Computed values

Calculations on ZrAl2Si (I4/mmm) with DFT-r2SCAN yield a density of states within about 0.2 eV of the Fermi energy of 0.391 states/eV per atom, a mean Fermi velocity ⟨v_F⟩ of 5.488 10⁵ m/s, an unscreened plasma energy averaged over polarisation directions of 4.862 eV, an unscreened plasma energy in the basal plane of 4.488 eV, an intraband plasma frequency ω_p (E ∥ c) of 5.533 eV and an orientation-averaged ρλ product of 13.06 10⁻¹⁶ Ω m².
Calculations on BaLaNi2P2 (P-3m1) with SevenNet-l3i5 (machine-learned potential) yield a lowest ω_opt(Γ) (< 0 if imaginary) of 65.88 cm^-1.
Calculations on RbCdYCl6 (P312) with DFT-r2SCAN yield a conduction-band effective mass of 0.77 m_0.
With evGW@r2SCAN, we obtain for SrHfO3 (Imma) a calculated E_g^dir of 6.664 eV. Experimentally, SrHfO3 (Pnma) has a band gap of 6.1 eV (film, spectroscopic ellipsometry).
Calculations on BeZn2Te3 (P3m1) (at 0.5 GPa) with HSEsol yield a volume per atom of 25.7 A^3/atom.
Calculations on Pd3Cd (Pmm2) with DFT-HSE06 yield an E_f of -0.35 eV atom⁻¹.
With DFT-r2SCAN, we obtain for Ba2CdTeO6 (R-3) a lattice parameter along the a axis of 5.926 Å, a lattice constant c of 14.47 Å, a ρ of 6.910 g/cc, a ⟨d_NN⟩ of 2.148 Å, a shortest Ba–neighbor distance in the first coordination shell of 2.847 Å and a distance from Ba to its farthest first-shell neighbor of 3.088 Å.
With DFT (LDA), we obtain for LiBiCl6 (P312) a single-crystal elastic constant C44 of 8.07 GPa, a Poisson's ratio from the Hill-averaged bulk and shear moduli of 0.397, a polycrystalline longitudinal sound velocity of 3.371 km/s, a transverse wave speed c_T in a polycrystalline solid of 1.393 km/s and a Debye temperature Θ_D from the average sound velocity of 167.0 K.
Calculations on PbCu2O2 (I4_1/amd) with TM yield an E_f of -0.61 eV atom⁻¹.
With DFT-r2SCAN, we obtain for Al5PBi2Sb2 (R3m) (-0.8% biaxial strain in the (0001) plane) (remark: without LO-TO splitting) a maximum zone-center phonon frequency (no LO-TO splitting) of 420 cm^-1.
Calculations on RuZnGaAl (F-43m) with DFT-PBEsol yield a calculated band gap of 0.00 eV.
Calculations on Ti2InSi (P4/mmm) with DFT-PBEsol yield a volume per atom of 16.2 A^3/atom.